DFT results

Fe4NiAl8 (space group I4mm) by r²SCAN -> mean atomic volume 12.4 Å^3/atom
BeCrCl4 (space group I4/mcm), double counting: following, kelvin: 600 by PBEsol+DMFT at 600 K -> mean persistent Cr moment (DMFT) 4.0 μ_B
Cs2Pa(O2)F5 (space group C2/c) by r2SCAN+rVV10 -> magnetization M 0.00 μ_B/atom
Ba2CoTaSe6 (space group C2/m) by r2SCAN+rVV10 -> E_f -1.36 eV atom⁻¹
vanadium(III) fluoride (space group R-3c) by r²SCAN -> mass density 3.58 g/cc, formation energy ΔEcp relative to the most competing phases -123 meV/atom, cohesive energy per atom 5.11 eV atom⁻¹; vs observed: density = 3.363 g/cm³ (292 K), cohesive energy = 5.09 eV per atom (heats of formation)
KCl9 (space group Cmmm) by r²SCAN -> E_f -0.46 eV atom⁻¹
sodium tetrahydroxyborate (space group Pba2) by r2SCAN+rVV10 -> magnetization M 0.00 μ_B/atom
BaPtSn (space group Pnma) by r²SCAN -> K0 64 GPa
calcium zirconium borate (space group R-3c) by HSE06 -> theoretical minimum direct energy gap 6.31 eV
Ca2PCl (space group R-3m) by r²SCAN -> E_f -1.93 eV atom⁻¹
KBa2Ag6 (space group P6/mmm) by r²SCAN -> E_f -0.17 eV atom⁻¹
HfAs2O6F2 (space group P-3) by evGW0 from r2SCAN -> minimum direct band gap (evGW0) 8.45 eV
rubidium copper trichloride (space group C2/c) by r²SCAN -> theoretical band gap 1.02 eV
Cs3Sb2Br9 (space group P-3m1) by r2SCAN+rVV10 -> mass density 4.40 g/cc, formation energy ΔEcp relative to the most competing phases -34 meV/atom, cohesive energy per atom 2.87 eV atom⁻¹
Cs3NiO2(O2)2 (space group P-1) by r2SCAN+U -> formation energy ΔEcp relative to the most competing phases 9 meV/atom
YCuSe2 (space group P2_1/c) by HSEsol -> mean atomic volume 20.5 Å^3/atom
CuMnVO4 (space group Cmcm) by PBEsol+DMFT at 600 K, paramagnetic -> largest DMFT instantaneous on-site magnetic moment (z component) 4.82 μ_B, maximum single-axis long-lived local moment of the paramagnetic phase from DMFT 4.8 μ_B, paramagnetic bandgap Eg calculated with DMFT 1.1 eV
AgCo3CrSe5 (space group R3m) by r²SCAN -> mass density 5.70 g/cc, cohesive energy per atom 3.70 eV atom⁻¹
BaHgO2 (space group R-3m) by r²SCAN -> mean atomic volume 23.8 Å^3/atom; vs observed: BaHgO2 (P6322): volume = 20.59 Å³/atom (diffraction)
LiRuF6 (space group R-3) by PBEsol -> bandwidth W of the frontier d manifold 0.40 eV, magnitude of the largest tight-binding hopping matrix element of the frontier d bands 0.044 eV, spread of the on-site energies of the frontier d orbitals 0.02 eV
Fe2ZrSb (space group Fm-3m) by r²SCAN -> theoretical band gap 0.00 eV
LiTi2O4 (space group C2/m) by r2SCAN+U -> mass density 3.66 g/cc, formation energy ΔEcp relative to the most competing phases 38 meV/atom
cesium tin bromide (space group P-1), species: Br, start: crystal by r²SCAN -> reaction energy for loss of bromine as a solid 1.32 eV per Br atom, mass of bromine liberated in step 1 relative to initial sample mass 24.4 %
Y2HgF7 (space group P-1) by PBE -> magnetization M 0.00 μ_B/atom
lanthanum tungsten nitride (space group Pnma) by r²SCAN -> magnetization M 0.00 μ_B/atom
Rh2MnPb (space group Fm-3m) by PBE -> theoretical band gap 0.00 eV
Lu2ThS4 (space group P2/m) by PBEsol, Reuss's bound at 300 K -> BR (300 K, PBEsol) 76 GPa
LaSbSe (space group Pnma) by HSE06 -> theoretical minimum direct energy gap 0.87 eV
LiTiRuGa (space group F-43m) by r²SCAN -> mean atomic volume 13.9 Å^3/atom
paraelectric antimony sulfoiodide by r2SCAN+D4 -> inter-chain binding energy per unit length 241 meV/Å
AlSbTe (space group R3) by DD-r2SCANH with spin-orbit coupling -> lowest direct band-to-band transition energy minus band gap in DD-r2SCANH 0.34 eV
BaHf(BO3)2 (space group R-3), start: r²SCAN by G0W0@r2SCAN -> smallest direct energy gap from single-shot GW with r²SCAN orbitals and eigenvalues 7.74 eV, r2SCAN-based G0W0 direct–fundamental gap difference 0.05 eV